Calculated properties

| Compound | Symmetry | System | Method | Remark | Volume [Å^3/atom] | experiment |
|---|---|---|---|---|---|---|
| H2InBr5 | P1, triclinic | - | vdW-DF2 | - | 31.4 | - |
| CaPd2As3P | Imm2 | - | PET-MAD-S 1.6 (machine-learned potential) | - | 21.7 | - |
| Cu3AsS4 | P-43m, cubic | - | HSE12 | - | 18.4 | Cu3AsS4 (Pmn21): volume 18.46 Å³/atom (diffraction) |
| Ta2SiC | Immm | - | PET-MAD-S 1.6 (machine-learned potential) | - | 14.7 | - |
| TiSi (titanium monosilicide) | P2_1/m, monoclinic | - | r²SCAN | - | 14.8 | - |
| BaSrZnAl | R3m | - | r²SCAN | - | 38.5 | - |
| Sr2CuGa | R3m | - | r²SCAN | - | 33.5 | - |
| BaCoPtP2 | I-4m2, tetragonal | - | r²SCAN+rVV10 | - | 19.4 | - |
| Ga3BP3Sb | P3m1, trigonal | - | PET-OMAD-S (machine-learned potential) | - | 19.5 | - |
| CdCuVO4 | Cm, monoclinic | - | r²SCAN | - | 11.5 | CdCuVO4 (Cmcm): volume 12.72 Å³/atom (diffraction) |
| scheelite-type lutetium orthovanadate | - | (110) biaxial strain, ε = +1.2% | r²SCAN-L | - | 11.6 | unstrained LuVO4 (I41/amd): volume 12.80 Å³/atom (298 K, diffraction) |
| BaAg2Sn2 | I4/mmm, tetragonal | (100) biaxial strain, ε = +1.5% | HSE | - | 27.8 | unstrained BaAg2Sn2 (I4/mmm): volume 26.26 Å³/atom (diffraction) |
| InGa5P6 | R3, rhombohedral | - | DFT-LDA | - | 20.5 | - |
| Li2CdSiSe2STe | Cm, monoclinic | (001) biaxial strain, ε = +0.8% | GGA-PBEsol | - | 24.0 | - |
| AlB3Sb4 | R3m | - | DFT-LDA | - | 20.0 | - |
| ordered Hf0.5Zr0.5GeO4 | Cm, monoclinic | - | r²SCAN+SOC | - | 12.2 | - |
| VPd2Al | Fm-3m | - | r²SCAN+rVV10 | not the ground state | 14.5 | - |
| PbSnS2 | P21/m | - | r²SCAN+rVV10 | - | 25.0 | - |
| Ba2ZnF6 | P-3m1, trigonal | -1.5% [0001] uniaxial strain | SevenNet-0 (machine-learned potential) | - | 15.3 | - |
| BeAg2SnTe4 | I-42m, tetragonal | - | PET-OMat-S (machine-learned potential) | - | 31.0 | - |
| BaTeO3 (barium tellurite) | P2_1/m, monoclinic | - | r²SCAN | - | 18.8 | volume 18.76 Å³/atom (diffraction) |
| La3TaO7 | C222_1, orthorhombic | - | PBEsol0 | - | 14.8 | - |
| RbK4AuSb2 | R-3m, rhombohedral | - | r²SCAN | - | 37.4 | - |
| Cu2SiS3 | Cmc2_1, orthorhombic | -1% [100] uniaxial strain | HSE | - | 17.8 | - |